Within HSE06@PBE, rock-salt LiI (at 2 GPa) is found to have a calculated bandgap of 5.29 eV. Experimentally, LiI (Fm-3m) at ambient pressure has a band gap of 5.9 eV.

Within LDA, rhombohedral La2GeI2 (space group #166) is found to have a volume of 35.5 Å3/atom. Measurements on it find a volume of 37.51 Å³/atom (diffraction).

monoclinic Au3CuIn4 (space group #10) was studied in PET-MAD-S 1.6 (machine-learned potential) (remark: doubtful: it relaxed to a cell whose proportions differ from the given one's by over 8%), where its frequency of the lowest Γ-point optical mode (negative values denote imaginary frequencies) equals 35.75 cm^-1.

Within GGA-PBEsol, monoclinic ordered ZnS0.5Se0.5 (space group #8) is found to have a hole conductivity effective mass (directional harmonic mean) of 0.335 m_e.

PdCo (space group R-3m) was studied in GGA-PBEsol, where its electronic density of states near the Fermi level (within about 0.2 eV) equals 1.160 states/eV per atom, its avg. Fermi velocity vF equals 3.403 10⁵ m/s, its spin polarisation near the Fermi level equals -74.62 % and its maximum site-projected spin moment equals 1.966 μB. In the lab, Co0.5Pd0.5 (alloy, Fm-3m) shows an ordered moment of 1.97 μB (for Co, magnetic diffuse neutron scattering).

Sn2Pb3SeTe4 (space group Cm) was studied in GGA-PBEsol, where its mean first-shell distance ⟨R⟩ for the Pb site equals 3.171 angstrom.

Within GGA-PBE, trigonal GaVC2 (space group #156) (-0.75% uniaxial strain along [0001]) is found to have a hole conductivity effective mass (directional harmonic mean) of 0.751 m_e, a strain energy of 0.482 meV/atom and a longitudinal stress in uniaxial tension (+) or compression (−) of -1.624 GPa.

Within RPBE, HfZr2GeSe8 (space group Pmm2) (remark: doubtful: it includes the strain energy of another functional's geometry) is found to have an E_f of -0.93 eV per atom.